Simulation summary

crystal & space group & case & method & result & measured \\
\hline
rhombohedral BiI3 & No. 148 & - & optB86b-vdW & E_f -0.4 eV per atom & formation enthalpy = -150.7 kJ/mol (298 K) \\
Pt on Ru(0001) at 10000 Pa and 400 °C & - & - & PBE & energy of the most favorable exchange with the second layer 0.61 eV; E_act for O + H 0.67 eV; OH + H activation energy (E_a) 0.28 eV; cleaning time (log10 of the value in seconds) -6.54 & - \\
BiB3O6 & No. 148 & - & r²SCAN & mass density 4.77 g/cm^3; energy relative to the most stable decomposition products 50 meV per atom; cohesive energy per atom 6.05 eV per atom & BiB3O6 (C2): density = 4.9 g/cm³ \\
BaHg2ZnS4 & I222 & - & r2SCAN+rVV10 & volume per atom 25 Å3/atom & - \\
fergusonite LaNbO4 & C2/c & - & HSE & computed direct gap E_g^dir 5.43 eV & optical gap = 4.35 eV (from a fit that allows for excitons, at an unstated temperature, by diffuse reflectance, on a powder) \\
thallium magnesium telluride Tl2Mg2Te3 & No. 166 & - & r2SCAN+rVV10 & computed direct gap E_g^dir 1.62 eV & - \\
Nb2SiTe2 & No. 160 & - & r2SCAN+rVV10 & E_f -0.4 eV per atom & - \\
AlB2-type ZrB2 & P6/mmm & (10-12) surface & r2SCAN+rVV10 & surface energy γ 3.8 J m⁻² & - \\